Task: estimate the DFT (r2SCAN) result for H2 Sc2 Se1 Te1 [P-6m2, #187].
Answer: volume 15 Å³/atom

Task: estimate the hybrid DFT (HSE06) result for Cu3 V1 [Fm-3m, #225].
Answer: volume 12 Å³/atom

Task: estimate the HISS result for C1 Ga1 Mn3 [Pm-3m, #221].
Answer: volume 15 Å³/atom
Measurements on it find a volume of 11.83 Å³/atom (diffraction).

Q: What does DFT (r2SCAN) give for Ag1 Br8 Cu1 Ga2 [C2, #5] (under 6 GPa pressure)?
A: The volume is 25 Å³/atom.

Task: estimate the DFT-PBEsol result for Ag1 Br4 Co1 Cu1 [I-4, #82] (+1.5% uniaxial strain parallel to [110]).
Answer: volume 26 Å³/atom

Task: estimate the PET-OMAD-S (machine-learned potential) result for Hg1 Sc8 Zn1 Zr2 [I4/mmm, #139] (+1% uniaxial strain parallel to [110]).
Answer: volume 22 Å³/atom

Task: estimate the DFT-PBEsol result for 8H-SiC [P63mc, #186] (under 2.5 GPa pressure).
Answer: volume 10 Å³/atom
In the lab, SiC (8-layer polytype, P63mc) at ambient pressure shows a volume of 10.34 Å³/atom (diffraction).

Task: estimate the DFT-PBEsol result for Al1 As1 In1 P1 [P2221, #17].
Answer: volume 24 Å³/atom

Q: What does r2SCAN+D3(BJ) give for Ag1 Cl12 Nb2 [P-1, #2]?
A: The volume is 25 Å³/atom.

Q: What does r2SCAN+rVV10 give for Co1 Hf1 Ni1 Zr1 [Amm2, #38]?
A: The volume is 16 Å³/atom.

Task: estimate the SCAN+rVV10 result for ZnAu2Al [P4/mmm].
Answer: volume 15 Å³/atom

Task: estimate the DFT-PBEsol result for SrPd2Sn2 [I4/mmm].
Answer: volume 23 Å³/atom

Task: estimate the DFT (LDA) result for Ca2 Li1 P1 Se1 [P4/mmm, #123] ((001) plane strained biaxially by -4.5%).
Answer: volume 22 Å³/atom

Task: estimate the DFT-PBEsol result for Ca2 Cl6 Cs1 In1 [R3, #146].
Answer: volume 30 Å³/atom

Q: What does DFT (r2SCAN) give for Al1 As1 In3 Sb3 [Pm, #6]?
A: The volume is 32 Å³/atom.

Task: estimate the hybrid DFT (HSE06) result for Au1 Cu3 Pt2 [P4/mmm, #123].
Answer: volume 14 Å³/atom